Benchmark for Na4Mg(SCN)6 (P-31c)

Volume
- calculated, r2SCAN: 19.31 Å³/atom
- measured: 19.66 Å³/atom (diffraction)